cubic lithium cobalt niobium oxide Li2Co3NbO8 (space group No. 212) | r2SCAN+rVV10 | atomic volume: 9.4 Å3/atom
cubic lithium dysprosium palladium oxide LiDyPd6O8 (space group No. 200) | r2SCAN meta-GGA | atomic volume: 11.8 Å3/atom
monoclinic KNaCdP2O7 (space group No. 14) | r2SCAN meta-GGA | atomic volume: 14.8 Å3/atom
monoclinic zinc zirconium titanium oxide Zn16ZrTi7O32 (space group No. 5) | r2SCANh | atomic volume: 10.8 Å3/atom
cubic ScPd intermetallic (space group No. 221) | r2SCAN meta-GGA | atomic volume: 17.9 Å3/atom [observed: volume = 17.69 Å³/atom (diffraction)]
Sr2BeN2 (space group C2/m) | HSE06 hybrid DFT | atomic volume: 17.6 Å3/atom
Rb2EuF5 (space group Pnma) | r2SCAN meta-GGA | atomic volume: 18.2 Å3/atom
rhombohedral SrTiO3 (strontium titanate) (space group No. 161) | HSE06 hybrid DFT | atomic volume: 11.9 Å3/atom [observed: SrTiO3 (Pm-3m): volume = 11.91 Å³/atom (diffraction)]
monoclinic vanadium rhenium oxide VReO4 (space group No. 12) | r2SCAN meta-GGA | atomic volume: 10.3 Å3/atom
hexagonal lanthanum germanide La5Ge3 (space group No. 193) | r2SCAN meta-GGA | atomic volume: 30.7 Å3/atom
monoclinic C2H6N4S2 (2,5-dithiobiurea) (space group No. 15) | r2SCAN+rVV10 | atomic volume: 10.8 Å3/atom [observed: volume = 11.44 Å³/atom (diffraction)]
spinel ZnGa2O4 (space group Fd-3m), no spin | r2SCAN+U+rVV10 | atomic volume: 10.2 Å3/atom
rhombohedral NbHTe2 (space group No. 160) | optB86b-vdW | atomic volume: 20.3 Å3/atom
monoclinic gallium chromium oxide GaCrO3 (space group No. 15) | r2SCAN meta-GGA | atomic volume: 10.5 Å3/atom
monoclinic silver mercury selenide Ag2HgSe2 (space group No. 12) | optB86b-vdW | atomic volume: 24.9 Å3/atom
SmPt4Al6 (space group P-6m2) | r2SCAN meta-GGA | atomic volume: 16.7 Å3/atom
C6Te2F12 (space group P21/c) | r2SCAN+rVV10 | atomic volume: 13.7 Å3/atom
B2 CaCd (space group No. 221) | r2SCAN meta-GGA | atomic volume: 27.8 Å3/atom
orthorhombic calcium yttrium bismuth selenide CaYBiSe4 (space group No. 62) | r2SCAN+rVV10 | atomic volume: 27.3 Å3/atom
monoclinic lanthanum gallium germanide La3Ga4Ge4 (space group No. 10) | r2SCAN+rVV10 | atomic volume: 23.2 Å3/atom
orthorhombic Ti5VRh6 intermetallic (space group No. 71) | DFT-LDA | atomic volume: 13.8 Å3/atom
PaRu2In (space group Fm-3m) | r2SCAN meta-GGA | atomic volume: 18.4 Å3/atom
orthorhombic TiNi6Zn5 intermetallic (space group No. 65) | r2SCAN meta-GGA | atomic volume: 11.8 Å3/atom
NeMo12N9 (space group Imm2), no spin | r2SCAN meta-GGA | atomic volume: 11.2 Å3/atom
monoclinic potassium copper selenide KCu3Se2 (space group No. 12) | r2SCAN meta-GGA | atomic volume: 19.6 Å3/atom
monoclinic ScIn7Si8O28 (space group No. 5) | r2SCANh | atomic volume: 11.8 Å3/atom
rhombohedral Ca2Pd3Al intermetallic (space group No. 166) | r2SCAN meta-GGA | atomic volume: 18.9 Å3/atom
rhombohedral BiScO3 (bismuth scandate) (space group No. 161) | r2SCANh | atomic volume: 13.8 Å3/atom [observed: BiScO3 (C2): volume = 13.73 Å³/atom (diffraction)]
orthorhombic La3Cu3In intermetallic (space group No. 63) | r2SCAN meta-GGA | atomic volume: 24.1 Å3/atom
hexagonal PaZr2 intermetallic (space group No. 191) | r2SCAN+rVV10 | atomic volume: 24.1 Å3/atom
tetragonal lithium hafnium nitride LiHf4N5 (space group No. 87) | r2SCAN+rVV10 | atomic volume: 11.2 Å3/atom
orthorhombic zirconium tin oxide ZrSn15O32 (space group No. 69) | B3LYP | atomic volume: 12.4 Å3/atom